First-principles data

compound	symmetry	case	observed	theory	result
Y2AlTe	Cmcm	neutral Te vacancy, Te-rich	-	r²SCAN+rVV10	defect formation energy 4.16 eV
KNbN2	Pbca	-	-	r2SCAN	shear modulus 30 GPa; Young's modulus 77 GPa
rubidium oxalate (101) surface	Pbam, #55	-	-	r2SCAN	surface energy 0.23 J/m2
PdAl31O48	R3, #146	-	-	r2SCAN	shear modulus 127 GPa; Young's modulus 327 GPa
CsCl-type ScAu	-	-	-	r2SCAN	density 10.38 g/cm³; cohesive energy 4.56 eV/atom; states at Fermi level 0.587 per eV per atom
Zr2Ga3	Fdd2, #43	-	volume = 17.85 Å³/atom (diffraction)	r2SCAN	volume 17.9 Å³/atom
Ba2Zr3ReF20	P1	-	-	HSE06	calculated band gap 4.00 eV
HfTa5N6	P-62m, #189	-	-	r2SCAN	net moment 0.00 μB/atom
Cu3AsTe4	I-42m, #121	neutral copper vacancy	-	r²SCAN+rVV10	change of the net moment by a vacancy 0.00 μB
La16Mo7O44(SO4)	Cm, #8	-	-	HSE06	calculated band gap with spin-orbit coupling 4.93 eV; density 5.34 g/cm³; energy above competing phases 65 meV/atom
LaPb2Bi2 (010) surface	Cmcm, #63	-	-	r2SCAN	work function 3.58 eV
Y2AuZn16	R3m, #160	-	-	r2SCAN	calculated band gap 0.00 eV